Computed values

TaPbSe2 (P-6m2, #187), -1% uniaxial strain parallel to [11-20] | PBEsol | lowest optical-branch frequency at the BZ center (negative for an imaginary mode) 20.31 1/cm
ZnGeN2 (P3m1), on the lattice of ZnSiN2 | PBE+D3 | calculated VBM–CBM gap 0.00 eV; vs measured: unstrained ZnGeN2 (orthorhombic, Pna21): band gap = 3.3 eV
cubic LaFeO3 (Pm-3m) | PBE | formation energy -2.36 eV/atom; vs measured: LaFeO3 (Pnma): formation enthalpy = -1351 kJ/mol (compiled experimental thermochemistry)
LiAgTa2O6 (R3), -1% biaxial strain in the (0001) plane | PBEsol | average electron effective mass 0.88 m_e
GeSc2Se2Te2 (R-3m, #166) | PBE+D3(BJ) | calculated VBM–CBM gap 0.00 eV
V4B6O15 (R3) | r2SCAN | magnetic moment 0.16 Bohr magnetons per atom
HfZr4C2N3 (R-3m, #166) | PBE | cell volume per atom 12.4 Å3/atom
low-temperature argyrodite Ag8SnSe6, -1.5% (001) biaxial strain | r2SCAN | calculated direct gap E_g,dir 0.390 eV; vs measured: unstrained Ag8SnSe6 (Pmn21): band gap = 0.82 eV
ordered In0.8Ga0.2As0.2Sb0.8 (R-3m, #166), under an applied pressure of 1 GPa | r2SCAN | cell volume per atom 25.8 Å3/atom
Sn5S3Se7 (Cm), +6.75% shear strain between [010] and [100] | HSE06@PBE | calculated direct gap E_g,dir 1.212 eV
GeSiC2 (R3m) | PET-OMAD-S (machine-learned potential) | cell volume per atom 11.1 Å3/atom
CsRbHfF6 (P3m1, #156) | PBEsol | formation energy -3.48 eV/atom